Compound	Symmetry	System	Method	Remark	Result	measured
zirconium vanadium niobium nitride (ZrVNb2N4)	P3m1, trigonal	same cell size and shape as ZrTaNb2N4	HSE06	-	density of states within about 0.2 eV of the Fermi level 0.190 states/eV per atom	-
yttrium molybdenum carbide (YMoC2)	P6_3/mmc, hexagonal	-	LDA	-	density of states within about 0.2 eV of the Fermi level 0.433 states/eV per atom	-
lithium gallium telluride	R-3m, rhombohedral	-	PBEsol	-	density of states within about 0.2 eV of the Fermi level 0.389 states/eV per atom; mean Fermi velocity 4.609 10⁵ m/s; shear modulus (Hill average) 20.29 GPa; Young's modulus (Hill average) 51.75 GPa; elastic constant C11 73.16 GPa; elastic constant C12 37.85 GPa	-
intermetallic Ta3Ga	P4/mmm, tetragonal	-	HISS	-	density of states within about 0.2 eV of the Fermi level 0.430 states/eV per atom	-
molybdenum silicide (MoSi)	P4/nmm, tetragonal	same cell size and shape as MoAl	revTPSS	-	density of states within about 0.2 eV of the Fermi level 0.319 states/eV per atom; mean Fermi velocity 3.912 10⁵ m/s	-
intermetallic TaW3Mo4	Pmm2, orthorhombic	-	LDA	-	density of states within about 0.2 eV of the Fermi level 0.513 states/eV per atom	-
tungsten titanium carbide (WTi2C3)	Cm, monoclinic	-	r²SCAN+SOC	-	density of states within about 0.2 eV of the Fermi level 0.400 states/eV per atom	-
titanium telluride (Ti3Te)	Pm-3m, cubic	-	OFR2	-	density of states within about 0.2 eV of the Fermi level 1.287 states/eV per atom; mean Fermi velocity 2.474 10⁵ m/s; energy relative to the Pm-3n structure 46.79 meV/atom	-
trigonal dititanium carbide	R-3m, rhombohedral	-	HSEsol	-	density of states within about 0.2 eV of the Fermi level 0.509 states/eV per atom; mean Fermi velocity 3.660 10⁵ m/s	-
intermetallic Ta2CoAl3	R-3m, rhombohedral	under uniaxial strain of +0.5% in the [11-20] direction	PBEsol	-	density of states within about 0.2 eV of the Fermi level 0.786 states/eV per atom; energy relative to the unstrained cell 0.321 meV/atom; uniaxial stress, positive in tension 1.389 GPa	-
ZrTa2Mo6	P-31m	-	HSE06	-	density of states within about 0.2 eV of the Fermi level 0.526 states/eV per atom	-
rhombohedral lanthanum ferrite	R-3c, rhombohedral	ε_biax = +2.4% in the (0001) plane	BEEF-vdW	-	density of states within about 0.2 eV of the Fermi level 0.525 states/eV per atom; spin polarisation near the Fermi level -49.38 %; largest spin moment on one atom 3.348 μB; energy relative to the unstrained cell 8.225 meV/atom; mean in-plane stress, positive in tension 5.275 GPa	unstrained LaFeO3 (orthorhombic perovskite, Pnma): ordered moment 4.6 μB (for Fe)
tantalum copper germanide (TaCuGe2)	P4/mmm, tetragonal	-	LDA+SOC	-	density of states within about 0.2 eV of the Fermi level 0.520 states/eV per atom; mean Fermi velocity 5.352 10⁵ m/s	-
intermetallic AgPt2Ga	I4/mmm, tetragonal	-	PBEsol	-	density of states within about 0.2 eV of the Fermi level 0.262 states/eV per atom; mean Fermi velocity 9.639 10⁵ m/s; Drude plasma energy (mean over directions) 6.928 eV; Drude plasma energy (in the basal plane) 6.141 eV; Drude plasma energy (along c) 8.280 eV; resistivity times mean free path, ρλ (mean over directions) 10.82 10⁻¹⁶ Ω m²	-
CsAgAsCl6	C2, monoclinic	uniaxial strain ∥ [001]: +1%, transverse dimensions constant	r²SCAN+SOC	doubtful: the average over energy may be far from the value at the Fermi level itself, and can even change the other way	density of states within about 0.2 eV of the Fermi level 0.582 states/eV per atom	-
osmium selenide (Os2Se5)	C2/m, monoclinic	-	TM	doubtful	density of states within about 0.2 eV of the Fermi level 0.420 states/eV per atom	-
Ag2CuAsTe4	I-4, tetragonal	ε_biax = +2% in the (110) plane	PBEsol+D3(BJ)	-	density of states within about 0.2 eV of the Fermi level 0.356 states/eV per atom	-
C5Sn3	R3m, rhombohedral	-	N12	-	density of states within about 0.2 eV of the Fermi level 0.141 states/eV per atom	-
hafnium molybdenum nitride (HfMoN2)	Pmmn, orthorhombic	-	r²SCAN	-	density of states within about 0.2 eV of the Fermi level 0.507 states/eV per atom	-
lanthanum niobium germanide (LaNbGe)	P4/nmm, tetragonal	-	PBEsol	-	density of states within about 0.2 eV of the Fermi level 0.779 states/eV per atom; shear modulus (Hill average) 17.32 GPa; Young's modulus (Hill average) 48.36 GPa; elastic constant C11 109.8 GPa; elastic constant C12 101.3 GPa; elastic constant C13 44.09 GPa	-
Hf3TaCN3	Pm-3m, cubic	same cell size and shape as Hf3ZrCN3	PBEsol	-	density of states within about 0.2 eV of the Fermi level 0.307 states/eV per atom	-
sodium ozonide	P2_1, monoclinic	under uniaxial strain of +1% in the [001] direction	vdW-DF-C09	-	density of states within about 0.2 eV of the Fermi level 1.121 states/eV per atom; energy relative to the unstrained cell -0.062 meV/atom; uniaxial stress, positive in tension 0.124 GPa	-
InBSb2	P-4m2	-1.6% uniaxial strain along [001]	WC	-	density of states within about 0.2 eV of the Fermi level 0.124 states/eV per atom	-
rock-salt boron phosphide	-	-	PBEsol	-	density of states within about 0.2 eV of the Fermi level 0.375 states/eV per atom; mean Fermi velocity 10.93 10⁵ m/s; energy relative to the zinc blende structure 982.8 meV/atom	-
intermetallic CoAl4	I4/mmm, tetragonal	[110], [001] shear strain component = +1.12%	rSCAN	-	density of states within about 0.2 eV of the Fermi level 0.393 states/eV per atom	-
α-Sn	Fd-3m	+1.6% uniaxial strain along [001]	PBEsol	-	density of states within about 0.2 eV of the Fermi level 0.073 states/eV per atom; energy relative to the unstrained cell 0.896 meV/atom; uniaxial stress, positive in tension 0.621 GPa	-
intermetallic Pt3Ni2	C2/m, monoclinic	same cell size and shape as Rh3Ni2	PBEsol	-	density of states within about 0.2 eV of the Fermi level 1.646 states/eV per atom; spin polarisation near the Fermi level -16.33 %; largest spin moment on one atom 0.410 μB	-
titanium rhodium nickel boride (Ti2Rh4Ni2B)	I4/mmm, tetragonal	-	PBEsol	-	density of states within about 0.2 eV of the Fermi level 0.643 states/eV per atom; shear modulus (Hill average) 97.14 GPa; Young's modulus (Hill average) 257.1 GPa; elastic constant C11 405.0 GPa; elastic constant C12 157.5 GPa; elastic constant C13 178.4 GPa	-
intermetallic V2In	I4/mmm, tetragonal	ε_biax = -2% in the (001) plane	PBEsol	-	density of states within about 0.2 eV of the Fermi level 0.671 states/eV per atom; mean Fermi velocity 3.641 10⁵ m/s; energy relative to the unstrained cell 11.50 meV/atom; mean in-plane stress, positive in tension -6.064 GPa	-
yttrium gallium carbide (Y2GaC)	R-3m, rhombohedral	-	PBEsol	-	density of states within about 0.2 eV of the Fermi level 0.888 states/eV per atom; mean Fermi velocity 2.988 10⁵ m/s; shear modulus (Hill average) 35.59 GPa; Young's modulus (Hill average) 91.34 GPa; elastic constant C11 143.6 GPa; elastic constant C12 47.66 GPa	-
Ta3Ti2CN4	P-6m2, hexagonal	same cell size and shape as Ta3V2CN4	PBEsol	-	density of states within about 0.2 eV of the Fermi level 0.521 states/eV per atom; spin polarisation near the Fermi level 4.52 %; largest spin moment on one atom 0.072 μB	-
zinc scandium oxide (Zn2Sc6O)	Fm-3m, cubic	same cell size and shape as Mg2Sc6O	HSEsol	-	density of states within about 0.2 eV of the Fermi level 0.775 states/eV per atom	-